DFT results

PET-OMat-S (machine-learned potential) predicts that ordered Mg0.2Cd0.8Se (I-4m2, tetragonal) has a formation enthalpy of -0.75 eV/atom.
WC predicts that LaNbInC (P63mc, hexagonal) has a density of electronic states g(E) within roughly 0.2 eV on either side of the Fermi level of 0.740 states/eV per atom.
revPBE predicts that PbSrTi2O6 (P4mm, tetragonal) (remark: doubtful) has an electron band mass of 0.66 m0.
PBE+D3(BJ) predicts that Al3B5N8 (P3m1) (at 3 GPa) has a cell volume per atom of 9.4 Å³ per atom.
GFN1-xTB (tight binding) predicts that Ga2AlAs3 (Imm2, orthorhombic) (+0.8% biaxial strain parallel to (001)) has a min. optical phonon freq. at Γ (imag. as negative) of 61.60 cm^-1.
MACE-MPA-0 (machine-learned potential) predicts that ordered ScIn0.5Ga0.5O3 (R3, rhombohedral) has a Voigt–Reuss–Hill shear modulus of 72.60 GPa, a Hill-averaged Young's modulus of 190.1 GPa, a C11 of 281.7 GPa, a C12 of 138.5 GPa, a C13 of 104.0 GPa and a C33 of 249.8 GPa.
MS2 gives Ni2AlGe (Fm-3m, cubic) a density of electronic states g(E) within roughly 0.2 eV on either side of the Fermi level of 0.331 states/eV per atom and an avg. Fermi velocity v_F of 7.344 10⁵ m/s.
DFT-PBE predicts that wurtzite copper(I) chloride (P63mc, hexagonal) (+0.5% biaxial strain parallel to (0001)) (remark: without LO-TO splitting) has a highest phonon wavenumber at q = 0 (without LO–TO splitting) of 244 cm^-1. Experimentally, unstrained CuCl (F-43m) has a highest zone-centre phonon of 166 cm⁻¹ (4.2 K, inelastic neutron scattering).
WC gives SnCuPF (P4/mmm) a formation enthalpy of -0.65 eV/atom.
AM05 gives Bi2O2Se (I4/mmm) a formation enthalpy of -0.97 eV/atom. As measured, Bi2O2Se (I4/mmm) has a formation enthalpy of -437.7 kJ/mol, or -0.9072 eV/atom (298 K, temperature dependence of measured decomposition pressure).
Vashishta (force field) predicts that 4H-silicon carbide (uniaxial [1-100] strain of +0.8%) has a cell volume per atom of 10.3 Å³ per atom. In the lab, unstrained SiC (24-layer polytype, R3m) shows a volume of 10.37 Å³/atom (diffraction).
DFT-PBE predicts that HfZrGeSnO8 (I-4) has a formation enthalpy of -2.47 eV/atom.
DFT (LDA) gives W2Se3Te (P-3m1) (P-3m1 order with 5% unlike pairs) (remark: doubtful: it includes the strain energy of another functional's geometry) a ΔE relative to the P-3m1 ordered structure (20% unlike pairs) of 0.348 meV atom⁻¹.
SevenNet-0+D3(BJ) (machine-learned potential) predicts that InTe (indium monotelluride) (R3m, rhombohedral) has a cell volume per atom of 35.4 Å³ per atom. Experimentally, InTe (Fm-3m) has a volume of 29.22 Å³/atom (diffraction).
vdW-DF predicts that RhCo (P-6m2, hexagonal) (biaxially strained by +2.4% in the (10-10) plane, cell otherwise fixed) has a net spin moment of 1.31 Bohr magnetons per atom.
DFT-PBEsol gives ZrWO5 (I4mm, tetragonal) a calculated energy gap of 1.34 eV.
DFT (LDA) gives spinel hafnium(IV) nitride a calculated energy gap of 0.78 eV. Experiment gives Hf3N4 (I-43d) a band gap of 1.8 eV (at an unstated temperature, by x-ray absorption and emission).
DFT-PBE gives ordered Ga0.5Al0.5As0.5Sb0.5 (R3m, rhombohedral) (-1.5% biaxial strain parallel to (0001)) (remark: doubtful: it includes the strain energy of another functional's geometry) an E_strained − E_unstrained of 13.49 meV atom⁻¹.
DFT (LDA) predicts that ordered PbZr0.5Ti0.5O3 (Pmm2, orthorhombic) (+1.5% biaxial strain parallel to (001)) (remark: doubtful: the cells may differ in a second way, such as a distortion that only some of them made, so their differences needn't come from the stated change) has an electron band mass of 0.32 m0.
HSEsol gives LiNiO6Br (P312, trigonal) a calculated lowest direct bandgap of 2.886 eV.
DFT-PBE predicts that Mg3Hf3Tl2 (Amm2, orthorhombic) has a density of electronic states g(E) within roughly 0.2 eV on either side of the Fermi level of 0.605 states/eV per atom.
DFT-PBE predicts that CoNi7Al8 (Pmmm) has a maximum distance from Ni to its first-shell neighbors of 2.509 Å.
DFT-PBE predicts that ordered W0.75Mo0.25C (Amm2, orthorhombic) (+2.25% axial strain along [100] at fixed cross-section) has a mean nearest-neighbour distance of 2.209 Å, a d_min(W–first shell) of 2.204 Å and a maximum distance from W to its first-shell neighbors of 2.226 Å.
DFT (LDA) predicts that SnPbGe2Se4 (Pm) has a calculated energy gap of 0.44 eV.
DFT-PBE gives Pb2HfSnO6 (P4mm, tetragonal) a formation enthalpy of -1.93 eV/atom.
DFT-PBEsol gives Cu2NiAl (Fm-3m, cubic) a formation enthalpy of -0.22 eV/atom.
PET-OMat-S (machine-learned potential) predicts that Pt3PdGeSi3 (Pm, monoclinic) (+3% biaxial strain parallel to (100)) has a cell volume per atom of 16.0 Å³ per atom.
rev-vdW-DF2 predicts that TaSnTe4 (P-6m2, hexagonal) has a cell length a of 3.701 Å, a lattice parameter c of 14.77 Å, a ρ_calc of 7.677 g/cc, a mean nearest-neighbour distance of 2.945 Å, a d_min(Ta–first shell) of 2.812 Å and a maximum distance from Ta to its first-shell neighbors of 2.812 Å.
DFT-r2SCAN gives ScYN2 (P4/mmm) a cell volume per atom of 13.1 Å³ per atom.
DFT-PBEsol predicts that tetragonal lead(II) oxide has a directionally averaged hole effective mass (harmonic mean) of 2.887 m0.
DFT-PBE predicts that B8N7P (Cm, monoclinic) (+1.6% axial strain along [100] at fixed cross-section) has an E_strained − E_unstrained of 3.839 meV atom⁻¹ and a tension-positive uniaxial stress of 11.83 GPa.
GW (G0W0 from PBE) predicts that Mg4SnN4 (P-43m, cubic) has a calculated lowest direct bandgap of 1.275 eV.